Dy2Tl (P63/mmc): calculated and measured properties

Volume. Calculations give 28.42 Å³/atom with PBE. In the lab it is 26.98 Å³/atom (diffraction).